Simulation summary

Compound, Space group, Method, Result, experiment
CrTiF5, C2/c, r2SCAN+U, saturation magnetization 0.00 T; ferromagnetic stabilization energy relative to the lowest competing magnetic order -3 meV per magnetic atom, saturation moment per atom 0.254 μB
BiCs2NbO6, C2/m, DFT-r2SCAN, B_0 60 GPa, -
CF2Sc2, Pmmn, r2SCAN+rVV10, heat of formation -2.67 eV atom⁻¹, -
calcium metaborate(I), -, DFT-HSE06, atomic volume 11.2 Å³/atom, volume 10.98 Å³/atom (diffraction)